Simulation summary

Q: What does SOGGA11 give for MoSe2 (P-6m2)?
A: The electron effective mass m* is 0.68 m_0.
In experiments on MoSe2 (1H monolayer, P63/mmc), the electron mass is 0.8 m_e (monolayer, temperature dependence of Shubnikov-de Haas oscillation amplitude).

Q: What does r2SCAN+rVV10 give for monoclinic C10H2Cl2O2S2 (C2/c, #15)?
A: The electron effective mass m* is 3.66 m_0.

Q: What does r²SCAN give for tetragonal Sr4PbSe5 (I4/mmm, #139)?
A: The electron effective mass m* is 0.21 m_0.

Task: estimate the r²SCAN result for trigonal B6PAs3Sb2 (P3m1, #156).
Answer: electron effective mass m* 0.33 m_0

Q: What does r²SCAN give for langasite-type La3Ga5SnO14 ((0001) plane strained biaxially by -1%)?
A: The electron effective mass m* is 0.41 m_0.

Task: estimate the AM05 result for tetragonal Pb4MgS3Se2 (I4mm, #107) (shear strain of +4.5% between the [100] and [001] directions) (remark: doubtful: the cells may differ in a second way, such as a distortion that only some of them made, so their differences needn't come from the stated change).
Answer: electron effective mass m* 0.33 m_0

Q: What does PBEsol give for anticotunnite Li2O (+0.75% axial strain in the [001] direction) (remark: doubtful: the differences between the cells may be largely numerical noise or rounding)?
A: The electron effective mass m* is 0.80 m_0.

Task: estimate the PBEsol result for Al4CO4 (Cmc21) (+1% biaxial strain in the (001) plane).
Answer: electron effective mass m* 0.38 m_0